First-principles data

Compound & Symmetry & Case & Functional & Remark & Result & experimental value \\
\hline
NaRuBiSbO₆ & R3, #146 & (0001) in-plane biaxial strain of +2.4% & DFT-r2SCAN & - & total magnetic moment per atom 0.10 μB per atom & - \\
CoAu₂Al₂ & I4/mmm, #139 & - & DFT-PBEsol & - & total magnetic moment per atom 0.34 μB per atom & - \\
PdAu₄Ag₃ & I4/mmm, #139 & (001) in-plane biaxial strain of -1.2% & r2SCAN+D3(BJ)+SOC & - & density of states N(E) averaged over approximately E_F ± 0.2 eV 0.272 states/eV per atom; strain-induced change in total energy 1.619 meV per atom; mean biaxial stress (tension positive) -1.562 GPa & - \\
FeSi & Pm-3m & +1.5% biaxial strain in the (111) plane, other dimensions held & DFT-HSE06 & doubtful: the k-mesh, or the interpolation on it, may be too coarse & density of states N(E) averaged over approximately E_F ± 0.2 eV 0.049 states/eV per atom & - \\
AuSn₄InSb₄ & P2, #3 & uniaxially strained by -0.5% along [001] & DFT-PBEsol & - & unit-cell edge length a 6.597 Å; b-axis length 6.539 Å; unit-cell parameter c 6.604 Å; mass density 8.011 g/cc; avg. NN distance r_NN 2.918 Å; d_min(Sb–first shell) 2.927 Å & - \\
La₂AgAuO₄ & P1̄, #2 & - & DFT (LDA) & - & calculated band-gap energy 1.70 eV & - \\
CaIn3 & Pm-3m & - & DFT-r2SCAN & - & compression modulus 42 GPa & - \\
Ru₄NiPt₃Al₈ & I4/mmm, #139 & - & DFT-r2SCAN & - & cell volume per atom 13.3 Å³ per atom & - \\
NaScTe₂ & P6₃/mmc, #194 & - & DFT-HSE06 & - & calculated band-gap energy 1.30 eV & NaScTe2 (R-3m): band gap 1.2 eV (powder, optical absorption) \\
MgSrO4 & C2/m & at 12 GPa & TASK & - & effective mass of electrons 0.97 m₀ & - \\
B3 beryllium sulphide & - & (001) in-plane biaxial strain of +2% & PBEsol+D3(BJ) & - & calculated direct gap E_g,dir 5.424 eV & - \\
CrMnF₆ & R3̄, #148 & - & DFT-PBEsol & - & cell volume per atom 12.0 Å³ per atom & - \\